Computed values

* WC-type niobium nitride: PET-OMAD-S (machine-learned potential) shear modulus (Hill average) 187.1 GPa, Young's modulus (Hill average) 463.4 GPa, elastic constant C11 512.3 GPa, elastic constant C12 173.7 GPa, elastic constant C13 155.7 GPa, elastic constant C33 679.1 GPa; vs observed: NbN (hexagonal epsilon, P63/mmc): shear modulus 201 GPa (ceramic, 300 K, ultrasonic measurements); NbN (hexagonal): Young's modulus 480 GPa
* hafnium germanate in C2/m, #12, on the lattice of HfTiO4: r²SCAN mean distance to the nearest neighbour 1.835 Å, mean distance from the Ge site to its first shell of neighbours 1.998 Å
* double perovskite Ca2FeOsO6: r²SCAN net moment 0.20 μB/atom
* rock-salt silicon carbide: PBE (remark: doubtful: it includes the strain energy of another functional's geometry) energy relative to the R3m structure 743.0 meV/atom
* VCuCl2F in C2/m, #12, at 4.5 GPa: r²SCAN largest spin moment on one atom 2.572 μB
* Cd2HgS2Se in Cm: MACE-MPA-0 (machine-learned potential) lowest optical phonon at the zone centre (negative if imaginary) 28.97 cm⁻¹
* W3N8 in Cmmm, +0.5% biaxial strain in the (100) plane: rev-vdW-DF2 density of states within about 0.4 eV of the Fermi level 0.751 states/eV per atom
* InGaSb2 in P3m1, #156, -3% uniaxial strain along [11-20]: PET-OMAD-S (machine-learned potential) (remark: without LO-TO splitting) top optical phonon 203 cm-1
* rock-salt PbTe in Fm-3m: PBEsol (remark: doubtful) volume 33.2 Å³/atom; vs observed: volume 33.61 Å³/atom (298 K, diffraction)
* Al2InN3 in P-3m1, #164: PBE volume 9.9 Å³/atom
* Co3Pd in C2/m: MACE-MPA-0 (machine-learned potential) lowest optical phonon at the zone centre (negative if imaginary) 69.33 cm⁻¹
* PtCu5Al2 in R-3m, #166: PBE volume 13.0 Å³/atom